PBE+D3(BJ) gives a sheet of FeOCl-type HfNCl (2-layer-thick film) an ionisation energy of 6.2 eV. DFT (PBEsol) gives a (010)-oriented surface of PtNiGeSi [Pmc21] (d_slab = 18.0 Å) a workfunction of 4.6 eV. r2SCAN meta-GGA predicts that Ta-site Hf in TaNbVN3 [R3] (1/4 substitution) (remark: doubtful) has a density of states within about 0.4 eV of the Fermi energy of 0.211 states/eV per atom. PBE+D3(BJ) gives Se-site I (site 1 of 4) in ordered Hf0.75Zr0.25Se2 [P-3m1] (x_I = 4.17%) (remark: doubtful: the moment doesn't fit the electron count, so bands are partly filled on this k-mesh) a cell spin magnetic moment of 0.506 Bohr magnetons and a largest local spin magnetic moment μ_spin of 0.087 Bohr magnetons. PBE0 gives ScPb2TaO6 [Amm2] a calculated largest energy gap near the Fermi level of 4.573 eV and a calculated energy separation between the highest filled and lowest empty states of 4.573 eV. DFT (PBEsol) gives a (11-20)-oriented surface of rhombohedral LaOF (d_slab = 8.0 Å) a CBM depth below vacuum of 1.1 eV. DFT (PBE) gives a sheet of CaHBr [P4/nmm] (2 layers) an ionisation energy of 7.0 eV. DFT (PBEsol) predicts that a (11-20)-oriented surface of ScCu2GaO4 [P-3m1] (d_slab = 6.2 Å) has an ionisation energy of 4.6 eV. DFT (PBEsol) predicts that a (11-20)-oriented surface of ordered In0.5Ga0.5P [R-3m] (d_slab = 5.6 Å) has a workfunction of 4.7 eV. PBE+D3(BJ) predicts that Ga-site Al (site 1 of 4) in ordered GaSe0.75S0.25 [P3m1] (1/16 substitution) has a length of lattice vector a of 3.734 angstrom, a c-axis lattice parameter of 15.94 angstrom, a mean dopant–neighbour distance over the 4 closest atoms of 2.372 angstrom and a relative change in volume per atom of -0.114 %. DFT-LDA gives a (10-10)-oriented surface of niccolite (NiAs) (d_slab = 15.6 Å) a density of states within about 0.2 eV of the Fermi energy of 0.585 states/eV per atom. DFT (PBEsol) gives BaNCSI [P21/m] a hole eff. mass (directional harmonic avg.) of 0.923 m_e. DFT (PBE) gives ordered Hf0.25Zr0.75O2 [P-42m] a calculated largest energy gap near the Fermi level of 4.175 eV and a calculated energy separation between the highest filled and lowest empty states of 4.175 eV. r2SCAN meta-GGA predicts that calcite-type GaBO3 has a length of lattice vector a of 4.574 angstrom and a c-axis lattice parameter of 14.21 angstrom. In experiments on it, a = 4.566, c = 14.176 Å (single crystal, 100 K, single-crystal X-ray diffraction). DFT (PBEsol) gives the (110) surface of HfTiSi4 [F222] (6.3 Å film) a workfunction of 4.1 eV. BLYP gives a neutral vacant Ti site (site 2 of 2) in ordered Hf0.5Ti0.5Si1.5Ge0.5 [Cm] (24-atom supercell, referenced to the pure elements) (remark: doubtful: it includes the strain energy of another functional's geometry) an E_f of 2.0 eV. r2SCAN meta-GGA gives Ag4Al [R-3m] a calculated energy band gap of 0.0 eV. PBE+D3 predicts that a (10-10)-oriented surface of MgGeN2 [R-3m] (d_slab = 3.4 Å) (remark: doubtful: it includes the strain energy of another functional's geometry) has a surface formation energy of 2.6 J m-2. r2SCAN+SOC predicts that a sheet of SnPtSe4 [P2/m] (2 layers) has a CBM depth below vacuum of 4.8 eV. r2SCAN+rVV10 predicts that RuNiGe2 [P21] has a formation energy from the elements of -0.3 eV per atom. DFT (PBE) gives the (010) surface of InAlPAs [Pm] (6.1 Å film) (remark: doubtful: it includes the strain energy of another functional's geometry) a surface formation energy of 0.7 J m-2. DFT (PBEsol) gives the (001) surface of YCrO4 [I41/a] (5.6 Å film) a ⟨dNN⟩ of 1.787 angstrom, a film thickness (nucleus to nucleus) of 4.560 angstrom and a minimum interatomic distance of 1.673 angstrom. DFT (PBEsol) gives a (100)-oriented surface of ThCr2Si2-type BaPd2As2 (d_slab = 4.4 Å) a workfunction of 3.5 eV. DFT (PBEsol) gives a (110)-oriented surface of NiCuO4 [Imma] (d_slab = 4.0 Å) a ⟨dNN⟩ of 1.800 angstrom, a film thickness (nucleus to nucleus) of 2.661 angstrom and a minimum interatomic distance of 1.768 angstrom.